First-principles data

With DFT (PBEsol), we obtain for γ-silicon nitride [Fd3̄m] (+3% biaxial strain in the (111) plane, other dimensions held) (remark: without LO-TO splitting) a top optical phonon of 882 cm⁻¹. Experimentally, unstrained Si3N4 (beta, P63/m) has a highest zone-centre phonon of 1045 cm⁻¹ (ceramic, 300 K, micro-Raman).

Calculations on Ag3Cu [Pm-3m] with vdW-DF3-opt1 yield a density of states within about 0.2 eV of the Fermi level of 0.264 states/eV per atom.

With MS-B86bl, we obtain for GeSi3 [Cc] (+3% uniaxial strain along [100]) a density of states within about 0.2 eV of the Fermi level of 0.043 states/eV per atom.

Calculations on hexagonal CsRbSc₂O₄ [P6̄m2] with MACE-MPA-0 (machine-learned potential) yield an energy of formation of -2.72 eV per atom.